Benchmark for C8H2ClIN2S2Se2 (Pc)

Volume: calculated: r2SCAN+rVV10 16.44 Å³/atom | lab: 17.50 Å³/atom (293 K, diffraction)